Computed values

Compound & Symmetry & Functional & Remark & Formation energy [eV per atom] & experiment \\
\hline
fluorite CeO$_2$ & - & vdW-DF2 & - & -3.79 & formation enthalpy = -260.5 kcal/mol (CaF2 type, 298 K) \\
tetragonal NdAlGe & I4$_1$md & SCAN & - & -0.77 & - \\
AlB2-type VB$_2$ & - & PBE+D3 & - & -0.80 & formation enthalpy = -48.7 kcal/mol, or -0.704 eV/atom (298 K) \\
cubic Fe$_2$MnSi & Fm$\bar{3}$m & B3LYP & - & 0.07 & - \\
orthorhombic Nd$_2$Te$_3$ & Pnma & r²SCAN-L & - & -1.66 & Nd2Te3 (phase not stated): formation enthalpy = -190 kcal/mol (298 K) \\
AlB2-type UB$_2$ & - & HSE06 hybrid DFT & - & -0.70 & formation enthalpy = -164.4 kJ/mol (298.15 K, fluorine combustion calorimetry) \\
α-BiB3O6 & C2 & RPBE & it relaxed far from the starting structure & -2.02 & - \\
cubic AuGa$_2$ & Fm$\bar{3}$m & GGA-PBE & - & -0.24 & - \\
stibnite Sb$_2$S$_3$ & Pnma & GGA-PBEsol & - & -0.29 & formation enthalpy = -35.7 kcal/mol (291 K) \\
B33 ZrNi & Cmcm & BLYP & - & -0.54 & formation enthalpy = -101 kJ/mol (298 K, direct synthesis calorimetry) \\
rock-salt BaTe & Fm-3m & revPBE & - & -1.83 & formation enthalpy = -269.6 kJ/mol \\
wurtzite CdS & P6$_3$mc & HSE06 hybrid DFT & - & -0.78 & formation enthalpy = -144.3 kJ/mol (wurtzite, 298 K) \\
A15 Cr$_3$Ga & - & revPBE & - & -0.01 & formation enthalpy = -47.2 kJ/mol (powder, 298 K, direct synthesis calorimetry) \\
hexagonal P$_4$O$_{10}$ & - & r²SCAN+rVV10 & - & -2.10 & formation enthalpy = -713.2 kcal/mol, or -2.209 eV/atom (hexagonal (H form), 298 K) \\
monoclinic CsH$_2$PO$_4$ & P2$_1$/m & MS2 & - & -1.84 & formation enthalpy = -374 kcal/mol (298 K) \\
cubic ZrB$_{12}$ & Fm$\bar{3}$m & r2SCAN meta-GGA & - & -0.23 & - \\
β-Ga2O3 & C2/m & HSE06 hybrid DFT & - & -1.96 & formation enthalpy = -259.9 kcal/mol (298 K) \\
tetragonal BaMn$_2$Sb$_2$ & I4/mmm & r²SCAN+D3 & D3 may have made this false & -0.79 & - \\
monoclinic GaBr$_3$ & P2$_1$/c & SCAN & - & -0.88 & GaBr3 (phase not stated): formation enthalpy = -92.4 kcal/mol (298 K) \\
Sc5Ga3 & P63/mcm & r²SCAN+rVV10 & - & -0.59 & formation enthalpy = -475 kJ/mol (give or take 0.021, by high-temperature direct synthesis calorimetry) \\
rock-salt NaBr & Fm$\bar{3}$m & PBE0 & - & -1.73 & formation enthalpy = -1.871 eV/atom (compiled standard enthalpy) \\
cubic Tm$_2$CdS$_4$ & Fd$\bar{3}$m & OFR2 & - & -1.81 & - \\
tetragonal Nb$_5$Ge$_3$ & I4/mcm & revPBE & - & -0.47 & - \\
L21 Ru$_2$TiGe & - & LAK & - & -0.79 & - \\
ErFeO3 & Pnma & PBE0 & - & -2.81 & formation enthalpy = -1397 kJ/mol (compiled experimental thermochemistry) \\
Ni3Si & Pm-3m & PBE0 & - & -0.40 & formation enthalpy = -35.5 kcal/mol (β', cubic) \\
cubic Na$_2$O & Fm$\bar{3}$m & r²SCAN0 & - & -1.33 & formation enthalpy = -414.22 kJ/mol (298.15 K) \\
rock-salt ThN & - & rVV10 & - & -1.63 & formation enthalpy = -391.2 kJ/mol (298.15 K, National Bureau of Standards selected value) \\
ZrIr & Pm-3m & r²SCAN+D4 & - & -0.83 & - \\
rock-salt CrN & Fm$\bar{3}$m & r²SCAN+D4 & - & -0.93 & formation enthalpy = -29.8 kcal/mol, or -0.646 eV/atom (298 K) \\
covellite CuS & P6$_3$/mmc & r²SCAN0 & - & -0.31 & formation enthalpy = -53.1 kJ/mol (covellite, 298.15 K) \\
orthorhombic EuZnGeS$_4$ & Fddd & revPBE & - & -0.91 & - \\